Calculated properties

YNbSe₄ (#10) by optB88-vdW (remark: doubtful: it includes the strain energy of another functional's geometry) → energy of formation -1.17 eV per atom
SiGe5N8 (I-4) by PET-OMat-S+D3(BJ) (machine-learned potential) → shear modulus (Hill average) 107.5 GPa, Young's modulus (Hill average) 273.5 GPa, highest zone-centre vibration of the computed cell 862.4 cm⁻¹, energy of mixing from Ge3N4 and Si3N4 in the I-43d structure 3.616 meV/atom
Sn₃Ge₅ (#215), neutral Sn vacancy (V(Sn)), 32-site supercell, μ_Ge at the Ge-rich limit by PET-OMAD-S (machine-learned potential) → defect formation energy 2.13 eV
SrCaFe₄As₄ (#65) by GGA-PBE → density of states within about 0.4 eV of the Fermi level 0.752 states/eV per atom
RhPtO₄ (#65) by LDA → density of states within about 0.4 eV of the Fermi level 0.577 states/eV per atom
TaW (010) (#65), 11.5 Å thick by GGA-PBE → density of states within about 0.2 eV of the Fermi level 0.839 states/eV per atom
PdSe2 (Pa-3), (001) surface, 12.5 Å film by GGA-PBE → work function 4.93 eV [measured: PdSe2 (puckered pentagonal layered, Pbca): work function 4.88 eV (film, 20 layers, Kelvin probe force microscopy)]
SnGe₃ (#156), neutral Sn-on-Ge antisite defect (Sn(Ge)) (site 5 of 6), 32-site supercell, μ_Ge at the Ge-rich limit by vdW-DF-cx (remark: doubtful: it includes the strain energy of another functional's geometry) → defect formation energy -0.14 eV
AgInI₄ (#10), free-standing 2D crystal, 2 layers thick by r2SCAN+rVV10 → calculated smallest direct gap 0.978 eV
Ga3PSb2 (P3m1), neutral Ga-on-Sb antisite (site 2 of 2), 24-atom cell by r2SCAN+rVV10 (remark: doubtful) → density of states within about 0.4 eV of the Fermi level 0.169 states/eV per atom
NbSnS4 (C2/m), sheet, 2 layers by optB88-vdW → work function 6.12 eV
AuCuBi (#129) by GGA-PBEsol → lattice constant a 4.212 Å, lattice constant c 6.623 Å, density 13.27 g/cm³, mean distance to the nearest neighbour 2.709 Å, shortest distance between two atoms 2.677 Å
zinc blende SiGe (110), 11.7 Å layer with hydrogen surface passivation by GLLB-SC → calculated band gap 1.55 eV [measured: Si0.5Ge0.5 (alloy, amorphous): optical gap 1.45 eV (film, hydrogenated a-Si,Ge:H, about 50 at.% Ge, glow discharge, Tauc plot)]
lanthanum orthoniobate (001) (#88), 11.5 Å thick by PBE0@PBE → ionization potential 8.43 eV
CuCrSe2 (R3m), (11-20) surface, 7.4 Å film by r²SCAN → work function 5.00 eV
ZrN (P63/mmc), Bi substituting for Zr, 1 in 18 by optB88-vdW → density of states within about 0.4 eV of the Fermi level 0.283 states/eV per atom